formula	space group	case	experimental value	functional	remark	result
TaVW6	No. 65	-	-	DFT-LDA	doubtful	density of states within about 0.2 eV of the Fermi level 0.350 states/eV per atom
ZrTiSn2Se2	No. 99	at 3 GPa	-	r2SCAN meta-GGA	-	density of states within about 0.2 eV of the Fermi level 0.359 states/eV per atom
TaMo2B2	P4/mbm	+0.8% biaxial strain in the (001) plane	-	PBEsol+DMFT	-	largest lasting moment of a d shell in the paramagnet 0.082 μB; largest instantaneous moment of a d shell 1.708 μB; mass enhancement of the quasiparticles 1.057
Hf3Zr2Se7Te3	P3m1	-	-	rev-vdW-DF2	-	formation energy -1.20 eV/atom
Mg3CdS4	No. 215	-	-	TASK	-	onset of strong absorption (10 per μm) 5.240 eV; reflectance at 589 nm 10.16 %; refractive index at 589 nm 1.936; extinction coefficient at 589 nm 0.000; refractive index at 193 nm 2.363; extinction coefficient at 193 nm 0.714
La2Pt3Ag3	No. 38	using the La2Pt3Hg3 cell parameters	-	GGA-PBEsol	-	density of states within about 0.2 eV of the Fermi level 0.505 states/eV per atom
W2Si3C5	No. 44	-	-	mBEEF	-	calculated band gap 0.00 eV
H2CdF4	No. 12	at 7.5 GPa	-	PET-OMAD-S (machine-learned potential)	-	volume 9.3 Å³/atom
Sr2TaNO3	Immm	at 8 GPa	-	HSE06 hybrid DFT	-	calculated band gap 1.70 eV
tetragonal caesium lead bromide	-	-	CsPbBr3 (Pnma): hole mass 0.24 m_e (single crystal, angle-resolved photoelectron spectroscopy)	DFT-LDA	-	hole mass (harmonic mean over directions) 0.229 m_e
BaAl2O4 (barium aluminum oxide)	No. 182	-1.2% uniaxial strain parallel to [0001]	-	PET-MAD-S 1.6 (machine-learned potential)	-	energy relative to the unstrained cell 1.326 meV/atom; uniaxial stress, positive in tension -2.377 GPa
PrNi5	No. 191	under biaxial strain of +1.6% in the (0001) plane	-	GGA-PBEsol	doubtful	spin polarisation near the Fermi level 78.88 %; largest spin moment on one atom 1.735 μB; energy relative to the unstrained cell -42.05 meV/atom